With DFT-PBEsol, we obtain for NpPt [Cmcm] (ε_biax = +2% in the (001) plane) an average volume per atom of 21.5 Å³ per atom.
Calculations on C24H15F6O8PS8 [P-1] with SevenNet-l3i5+D3(BJ) (machine-learned potential) (remark: doubtful: the cell isn't fully relaxed) yield an average volume per atom of 11.3 Å³ per atom.
Calculations on AlGaNAs [Pmm2] (ordered Pmm2 structure with 44% unlike-atom pairs) with MS0 yield an average volume per atom of 16.1 Å³ per atom.
With MACE-MPA-0 (machine-learned potential), we obtain for NiCo2 [Fd-3m] an average volume per atom of 11.6 Å³ per atom.
With PET-OMat-S (machine-learned potential), we obtain for Lu3CAs [Cmcm] an average volume per atom of 20.2 Å³ per atom.
With AM05, we obtain for VRh [P4/mmm] (at 3 gigapascals) an average volume per atom of 13.0 Å³ per atom. Experiment gives VRh (P4/mmm) at ambient pressure a volume of 13.58 Å³/atom (diffraction).
With PET-OMAD-S (machine-learned potential), we obtain for TaWS5 [C2/c] an average volume per atom of 21.1 Å³ per atom.
Calculations on monteponite (CdO) with DFT-r2SCAN yield an average volume per atom of 13.0 Å³ per atom. Measurements on CdO (Fm-3m) find a volume of 12.95 Å³/atom (diffraction).